Compound  Symmetry  Case  lab value  Theory  Remark  Result
trigonal Cd2HgF6  #164  ε_biax = -3% in the (0001) plane  -  DFT (LDA)  -  calculated smallest direct gap 1.613 eV
BaCoSnSe4  I-4  -  -  DFT (PBE)  -  lattice constant a 8.274 Å; lattice constant c 6.319 Å; density 4.843 g/cm³; mean distance to the nearest neighbour 2.592 Å
orthorhombic FeCoNi  #38  ε_biax = +3% in the (001) plane  -  DFT (PBE)  -  density of states within about 0.2 eV of the Fermi level 0.939 states/eV per atom; spin polarisation near the Fermi level -64.80 %; largest spin moment on one atom 2.547 μB
orthorhombic lead zirconium oxide  #38  (100)-plane biaxial strain: +3%, cell clamped out of plane  -  RPBE  -  calculated smallest direct gap 3.122 eV
monoclinic Mn2Cu3  #12  (001)-plane biaxial strain: +3%, cell clamped out of plane  -  DFT (LDA)  -  density of states within about 0.2 eV of the Fermi level 0.743 states/eV per atom; spin polarisation near the Fermi level -37.71 %; largest spin moment on one atom 3.264 μB
AgTlI2  I4/mcm  -0.5% biaxial strain in the (001) plane  -  DFT (PBEsol)  without LO-TO splitting  highest zone-center phonon frequency 138 cm-1
orthorhombic WHfIr2O8  #47  -  -  TPSS  doubtful: it includes the strain energy of another functional's geometry  formation energy -1.67 eV/atom
trigonal PtPdNi2Si2  #156  -  -  DFT (PBE)  -  volume 13.5 Å³/atom
zinc-blende AlP  F-43m  +0.8% uniaxial strain along [110]  unstrained AlP (F-43m): refractive index = 2.97 (at the band gap energy); unstrained AlP (zinc-blende, F-43m): electronic permittivity = 7.5  DFT (PBEsol)  -  lowest optical phonon at the zone centre (negative if imaginary) 432.2 cm⁻¹; mean electronic relative permittivity 8.343; long-wavelength refractive index (mean over directions) 2.888
BaFeCoAs2  I-4m2  +2.4% biaxial strain in the (100) plane  -  DFT (PBE)  -  volume 20.5 Å³/atom
tetragonal ordered Sn0.5Ge0.5O2  #119  -  -  DFT (PBEsol)  -  formation energy -1.52 eV/atom
tetragonal ordered Hf0.25Zr0.75O2  #115  -  -  AM05  -  mean electron effective mass 0.82 m_e
CuGaOTe  P3m1  at 4.5 GPa  -  DFT (PBEsol)  -  change in volume -5.445 %
rhombohedral La2NiZnS6  #148  at 4 gigapascals  -  DFT (PBE)  -  lattice constant a 6.838 Å; lattice constant c 14.15 Å; density 5.167 g/cm³; mean distance to the nearest neighbour 2.418 Å; shortest distance from La to its first shell of neighbours 2.844 Å; longest distance from La to its first shell of neighbours 3.548 Å
MgZn3O4  Amm2  -2.4% uniaxial strain along [010]  -  rigid-ion Morse (force field)  -  volume 11.7 Å³/atom
tetragonal CuInSn  #107  -  -  DFT (LDA)  -  formation energy 0.13 eV/atom
orthorhombic AuAg2I3  #63  -  -  PBE0@PBE  -  calculated smallest direct gap 1.948 eV
hexagonal ordered Cr2Ga0.5Al0.5C  #187  ε_biax = +0.5% in the (0001) plane  -  PET-MAD-S 1.6 (machine-learned potential)  -  volume 11.0 Å³/atom
cubic niobium(III) nitride  #225  at 7.5 gigapascals  NbN (Fm-3m) at ambient pressure: band gap = 0 eV (a metal, no gap)  DFT (PBE)  -  calculated band gap 0.00 eV
monoclinic TaVS5  #6  -  -  DFT (PBE)  -  density of states within about 0.2 eV of the Fermi level 0.621 states/eV per atom; spin polarisation near the Fermi level 27.91 %; largest spin moment on one atom 0.341 μB
alpha-tungsten silicide  -  -  formation enthalpy = -22.4 kcal/mol (tetragonal)  DFT (PBE)  -  formation energy -0.34 eV/atom
rhombohedral Ta2Si4C5  #166  -  -  rVV10  -  formation energy 0.01 eV/atom
trigonal Cd5HgTe6  #156  -  -  MACE-MPA-0 (machine-learned potential)  -  elastic constant C44 10.05 GPa
monoclinic ZrWO5  #6  ε_biax = -1% in the (001) plane  -  DFT (r2SCAN)  -  hole mass (harmonic mean over directions) 1.881 m_e; mean in-plane stress, positive in tension -3.208 GPa